* LuNi in #141: r2SCAN B0 95 GPa
* SrBeGeO₄ in #9: r2SCAN net magnetic moment μ 0.00 μB/atom
* KV₂P₂ in #139: r2SCAN net magnetic moment μ 0.00 μB/atom
* ZnCoVO₄ in #74: r2SCAN+U density 5.39 g/cm^3, E_compound − E_competing phases 1 meV per atom
* CsSr₂ReO₆ in #85: HSE06 theoretical electronic band gap 3.09 eV
* BiHfTaO₆ in #33: DD-r2SCANH with spin-orbit coupling excess of the smallest direct bandgap over the fundamental bandgap at the DD-r2SCANH level 0.12 eV
* RbTaO₃ in #99: HSE06 theoretical electronic band gap 3.90 eV
* Rh₃PdHg₄Tl₂ in #140: r2SCAN density 13.71 g/cm^3, E_compound − E_competing phases 52 meV per atom, cohesive energy of the solid 2.68 eV atom⁻¹, total density of states (TDOS) at EF 0.32 per eV per atom
* LiCaF3 in R-3c: PBE density 2.45 g/cm^3, E_compound − E_competing phases 57 meV per atom, cohesive energy of the solid 4.87 eV atom⁻¹
* Lu2TeO6 in P21212: r2SCAN+rVV10 net magnetic moment μ 0.00 μB/atom
* MoS₂ in #8: PBE average volume per atom 21.5 Å³/atom [measured: MoS2 (R3m): volume 17.61 Å³/atom (diffraction)]
* Li₉Rh₇B₄ in #65: r2SCAN average volume per atom 11.5 Å³/atom
* HgSe in #194: PBE average volume per atom 24.9 Å³/atom [measured: HgSe (F-43m): volume 27.98 Å³/atom (diffraction)]
* Sr₃Fe₉O₁₆ in #8: r2SCAN highest magnetic moment on any atom 3.84 μB, saturation magnetisation μ_0M_s 0.45 T, energy of the lowest non-ferromagnetic order relative to the ferromagnetic state -128.2 meV per magnetic atom
* B2 ZrZn, (100) face: r2SCAN specific surface energy 2.04 J m⁻²
* SrCa₂PN in #62: r2SCAN average volume per atom 22.5 Å³/atom